DFT results

| Compound | Space group | expt. | Method | Result |
|---|---|---|---|---|
| cubic double perovskite Ba$_2$MgWO$_6$ | - | a = 8.112 Å (single crystal, 300 K, single-crystal X-ray diffraction) | r2SCAN0 | lattice parameter a 8.070 Å |
| Hg3 S4 Tl2 | C2/c | - | r2SCAN+D3 | lattice parameter a 11.583 Å; b-axis lattice constant 6.729 Å; unit-cell parameter c 13.071 Å; ∠(a, c) 114.75 deg |
| santarosaite (copper metaborate) | - | a = 11.497, c = 5.629 Å (single crystal, 298 K, single-crystal X-ray diffraction) | r2SCAN+D4 | lattice parameter a 11.461 Å; unit-cell parameter c 5.611 Å |
| Al2 Cu1 O4 | Fd$\bar{3}$m | a = 8.086 Å (partly inverse spinel, inversion parameter 0.20) | revPBE | lattice parameter a 8.219 Å |
| antifluorite Rb$_2$S | - | a = 7.65 Å | BLYP | lattice parameter a 7.981 Å |
| lacunar spinel GaNb$_4$S$_8$ | - | a = 10.02 Å (X-ray diffraction) | LDA | lattice parameter a 9.840 Å |
| perovskite CsCaCl$_3$ | - | a = 5.396 Å (perovskite) | r2SCAN-L | lattice parameter a 5.378 Å |
| CrOCl | Pmmn | a = 3.179 Å (on the paper's own axes) | HSE06 | lattice parameter a 3.188 Å; b-axis lattice constant 3.860 Å; unit-cell parameter c 8.748 Å |
| B5 Ba1 K1 O9 | P2$_1$/c | - | revTPSS | lattice parameter a 6.711 Å; b-axis lattice constant 14.630 Å; unit-cell parameter c 8.617 Å; ∠(a, c) 104.41 deg |
| α-SnO | P4/nmm | a = 3.796 Å (litharge type (B10)) | r2SCAN+rVV10 | lattice parameter a 3.794 Å; unit-cell parameter c 4.767 Å |
| Al4 Ba1 Se7 | Pc | - | HSE06 | lattice parameter a 7.684 Å; b-axis lattice constant 6.588 Å; unit-cell parameter c 14.887 Å; ∠(a, c) 120.92 deg |
| 3C-AlN | - | a = 4.38 Å (zincblende, metastable polytype) | PBE0 | lattice parameter a 4.365 Å |